Calculated properties

| Compound | Space group | System | Theory | Remark | Result | observed |
|---|---|---|---|---|---|---|
| Mo$_{2}$RhNi | P4/mmm, no. 123 | - | GGA-PBEsol | - | atomic volume 13.5 Å³/atom | - |
| CrTiZrN3 | I4mm | (110) surface, 8.7 Å film | HSE12 | - | highest spin magnetic moment among all atomic sites 3.190 Bohr magnetons | - |
| Cu$_{3}$Nb$_{2}$O$_{8}$ | P$\bar{1}$, no. 2 | - | HSE06 hybrid DFT | not the ground state; doubtful | computed largest gap near E$_{F}$ 2.859 eV | Cu3Nb2O8 (P-1): band gap = 2.5 eV (film, 145 nm, 295 K, UV-vis absorption edge) |
| Ta$_{5}$WSn$_{2}$ | P$\bar{4}$m2, no. 115 | - | r2SCAN meta-GGA | - | crystallographic density D$_{x}$ 15.10 g/cc; mean distance to the closest neighbouring atom 2.706 Å; unit-cell parameter a 5.262 Å; unit-cell parameter c 5.266 Å; W–neighbour distance averaged over the 14 closest atoms 3.057 Å; Ta–neighbour distance averaged over the 14 closest atoms 3.058 Å | - |
| Ti5Co3 | P63/mcm | neutral Ti-on-Co antisite, 32-atom cell | HSE06 hybrid DFT | - | electronic density of states near the Fermi level (within about 0.4 eV) 0.681 states/eV per atom | - |
| GaAl$_{2}$B$_{3}$N$_{6}$ | Pm, no. 6 | - | HLE17 | - | computed largest gap near E$_{F}$ 4.015 eV; computed energy separation between the highest filled and lowest empty states 4.015 eV | - |
| IrRh4 | I4/m | (110) surface, 12.7 Å film | HSE06 hybrid DFT | - | computed energy gap 0.00 eV | - |
| ZrNi2Si2 | I4/mmm | In substituting for Ni, 1 in 10 | GGA-PBEsol | - | ΔE$_{sub}$ 2.81 eV | - |
| Sc2ZrO | Cmmm | (100) surface, 9.5 Å film | MVS | - | WF 3.65 eV | - |
| Cd$_{5}$HgTe$_{6}$ | P31m, no. 157 | - | r2SCAN meta-GGA | - | E$_{form}$ -0.50 eV/atom | - |
| Nb$_{5}$AlSn$_{2}$ | C2/c, no. 15 | zirconium atom occupying a niobium lattice site (15-fold site), 1/20 substitution | v2-sregTM | doubtful: the cells may differ in a second way, such as a distortion that only some of them made, so their differences needn't come from the stated change | electronic density of states near the Fermi level (within about 0.4 eV) 0.630 states/eV per atom | - |
| ordered Ti$_{5}$Ge$_{1.5}$Si$_{1.5}$ | Amm2, no. 38 | neutral germanium antisite on the titanium site (next to 3 Ge, 3 Si and 2 Ti), pure-element reservoirs, 32-atom supercell | PET-MAD-S 1.6 (machine-learned potential) | - | defect formation energy 2.20 eV | - |
| Ga$_{5}$Al$_{2}$As$_{5}$Sb$_{2}$ | P1, no. 1 | neutral aluminum antisite on the arsenic site (site 1 of 5), pure-element reservoirs, 28-atom supercell | AM05 | doubtful: it includes the strain energy of another functional's geometry | defect formation energy 2.31 eV | - |
| VCuAl | I4mm | neutral H interstitial, 27-atom cell | GGA-PBEsol | - | electronic density of states near the Fermi level (within about 0.4 eV) 0.535 states/eV per atom | - |
| LaGaOSe$_{2}$ | Pca2$_{1}$, no. 29 | - | HSE06 hybrid DFT | - | computed largest gap near E$_{F}$ 2.617 eV; computed energy separation between the highest filled and lowest empty states 2.617 eV | - |
| HfTa5C6 | P4/mmm | neutral Ta vacancy (site 1 of 3), 48-atom cell, from the pure elements | SevenNet-0 (machine-learned potential) | - | defect formation energy 3.15 eV | - |